Benchmark for Ba2BiSbO6 (C2/m)

Volume: calculated: GGA-PBEsol 15.55 Å³/atom; SevenNet-l3i5 (machine-learned potential) 16.25 Å³/atom; PET-OMat-S (machine-learned potential) 16.26 Å³/atom; r²SCAN 15.72 Å³/atom; GGA-PBE 16.14 Å³/atom; r2SCAN+D4 15.61 Å³/atom; HSE 15.62 Å³/atom; SevenNet-0+D3(BJ) (machine-learned potential) 15.94 Å³/atom; DFT-LDA 15.42 Å³/atom; SevenNet-0 (machine-learned potential) 16.25 Å³/atom; LAK 16.07 Å³/atom; r2SCAN+D3(BJ)-ATM+SOC 15.62 Å³/atom; rVV10 16.29 Å³/atom; MACE-MPA-0 (machine-learned potential) 16.31 Å³/atom | experiment: 15.54 Å³/atom (diffraction)